First-principles data

According to HSE06 hybrid DFT, K2Ta2Se3S in P3m1 has a mean atomic volume of 22 A^3/atom.
At the DFT-LDA level, ordered NiSi₀.₅Ge₀.₅ in No. 225 (at 12 GPa) shows a mean atomic volume of 11 A^3/atom.
According to DFT (PBEsol), ordered Sn₀.₀₆₂₅Ge₀.₈₇₅Si₀.₀₆₂₅ in No. 160 has a mean atomic volume of 23 A^3/atom.
At the r2SCAN meta-GGA level, KLi₂LaBi₂ in No. 164 shows a mean atomic volume of 31 A^3/atom.
At the OFR2 level, Ti₃PO₂ in No. 164 shows a mean atomic volume of 11 A^3/atom.
According to MACE-MPA-0 (machine-learned potential), InBi₂Se₄ in No. 55 (remark: doubtful: it relaxed to a cell whose proportions differ from the given one's by over 8%) has a mean atomic volume of 29 A^3/atom.
According to optB86b-vdW, MgLa3S in Pmmm has a mean atomic volume of 32 A^3/atom.
At the r2SCAN meta-GGA level, FeAgO₄ in No. 82 ((100) biaxial strain, ε = +1.6%) shows a mean atomic volume of 14 A^3/atom.
In experiments on PbI2 (R-3m), the volume is 41.84 Å³/atom (diffraction). At the r2SCAN meta-GGA level, lead iodide (PbI₂) in No. 62 shows a mean atomic volume of 46 A^3/atom.
At the r2SCAN meta-GGA level, Zr3VSb2As2 in P-6m2 shows a mean atomic volume of 21 A^3/atom.
According to r2SCAN meta-GGA, AgNi₃Al₄ in No. 123 has a mean atomic volume of 13 A^3/atom.
According to r2SCAN meta-GGA, Mn₄FeIr₃ in No. 139 has a mean atomic volume of 14 A^3/atom.
At the r²SCAN+D3(BJ) level, ordered ScSbSe₁.₅Te₁.₅ in No. 6 (at 1 GPa) shows a mean atomic volume of 27 A^3/atom.
According to r2SCAN meta-GGA, ordered PbSe₀.₅S₀.₅ in No. 123 has a mean atomic volume of 28 A^3/atom.
At the BEEF-vdW level, Ti₃Ru₄Sb in No. 166 shows a mean atomic volume of 15 A^3/atom.
In the lab, Tl2MnSnTe4 (I-42m) shows a volume of 31.72 Å³/atom (175 K, diffraction). At the DFT (PBEsol) level, Tl₂MnSnTe₄ in No. 121 shows a mean atomic volume of 30 A^3/atom.
At the r2SCAN meta-GGA level, Cs₃O₄F in No. 139 (at 2 GPa) shows a mean atomic volume of 22 A^3/atom.
At the HISS level, Ru₂Ni₃Al₃Si₂ in No. 38 shows a mean atomic volume of 12 A^3/atom.
At the PET-OMat-S (machine-learned potential) level, Nb5WCo4 in P4/mmm (+0.75% uniaxial strain along [001]) (remark: doubtful: it relaxed to a cell whose proportions differ from the given one's by over 8%) shows a mean atomic volume of 15 A^3/atom.
At the DFT-LDA level, Cs₂TlI₃ in No. 71 shows a mean atomic volume of 47 A^3/atom.
In experiments on SrO2 (I4/mmm) at ambient pressure, the volume is 13.76 Å³/atom (diffraction). At the DFT (PBEsol) level, strontium peroxide (SrO₂) in No. 139 (at 6 GPa) shows a mean atomic volume of 13 A^3/atom.
At the r²SCAN+rVV10 level, SnGeSe2 in Pmn21 shows a mean atomic volume of 25 A^3/atom.
According to rev-vdW-DF2, Hf₄SiC₅ in No. 160 has a mean atomic volume of 15 A^3/atom.
At the DFT (PBEsol) level, TiNi3Si2 in P-6m2 shows a mean atomic volume of 12 A^3/atom.